Simulation summary

With r2SCAN+rVV10 with HSE06 band edges, we obtain for the indium vacancy in BaIn2Se4 (Fddd) (32h site at (0.09, 0.3, 0.25), under the most favorable growth conditions for the defect) a formation energy with Fermi level at valence band top (charge +2) of 0.84 eV, a formation energy with Fermi level at valence band top (charge +1) of 1.06 eV, a formation energy with Fermi level at valence band top (charge 0) of 2.56 eV, a formation energy with Fermi level at valence band top (charge -1) of 3.50 eV, a formation energy with Fermi level at valence band top (charge -2) of 5.00 eV and a formation energy with Fermi level at valence band top (charge -3) of 7.02 eV.
With HSE06, we obtain for InGeIBr4 (C2/m) a calculated layer band gap of 3.02 eV.
With r2SCAN with HSE06 band edges, we obtain for an oxygen antisite on the selenium site in LaBiCu2O2Se2 (P4mm) (1b (0.5 0.5 0.82), allowed μ_i giving the lowest defect E_form) a formation energy with Fermi level at valence band top (charge 0) of 1.22 eV, a formation energy with Fermi level at valence band top (charge -1) of 3.07 eV and a formation energy with Fermi level at valence band top (charge -2) of 4.03 eV.
Calculations on MgZn3O4 (Cm) with r2SCAN yield a calculated least direct gap of 1.82 eV. Measurements on MgZn3O4 (alloy, P63mc) find a band gap of 3.83 eV (film, optical absorption).